Simulation summary

MACE-MPA-0 (machine-learned potential) gives NaLiTi4O6 [P-3m1] a volume per atom of 10 A^3/atom.
DFT-PBE gives K2WCl6 [Fm-3m] a volume per atom of 28 A^3/atom.
vdW-DF predicts that ZnGeSi2N4 [I-4] has a volume per atom of 12 A^3/atom.
SevenNet-l3i5 (machine-learned potential) predicts that AlPb$_2$TaO$_6$ [#38] has a volume per atom of 13 A^3/atom.
DFT (LDA) predicts that HfZrTiO$_6$ [#156] has a volume per atom of 10 A^3/atom.
DFT-PBEsol gives orthorhombic lanthanum dititanate [#36] a volume per atom of 12 A^3/atom. In experiments on La2Ti2O7 (P21), the volume is 12.65 Å³/atom (diffraction).
PET-OMat-S (machine-learned potential) gives WRu$_4$Ir [#38] (-2.4% uniaxial deformation along [100]) a volume per atom of 14 A^3/atom.
GFN1-xTB (tight binding) gives GaAlP$_2$ [#8] a volume per atom of 22 A^3/atom.
DFT (LDA) gives Y2InGaS6 [P-6m2] (at 6 GPa) a volume per atom of 21 A^3/atom.
PET-MAD-S 1.6 (machine-learned potential) predicts that TiNbN$_2$ [#12] (-0.75% uniaxial deformation along [010]) has a volume per atom of 10 A^3/atom.
DFT-PBEsol predicts that In$_5$P$_3$As$_2$ [#160] (-1.2% biaxial strain parallel to (0001)) has a volume per atom of 26 A^3/atom.
DFT-PBEsol predicts that BAlNAs [Pmc21] has a volume per atom of 12 A^3/atom.
DFT-PBEsol predicts that Ge5SiN8 [R-3m] (-1.2% uniaxial strain along [1-100]) has a volume per atom of 10 A^3/atom.
DFT-PBE gives Ge3Si3N8 [P-6] (-2% biaxial strain in the (0001) plane) a volume per atom of 11 A^3/atom.
DFT-r2SCAN gives Cr$_2$SbTe [#187] (-2.4% biaxial strain parallel to (0001)) a volume per atom of 22 A^3/atom.
DFT-PBEsol predicts that CoMnO$_3$ [#148] has a volume per atom of 9 A^3/atom.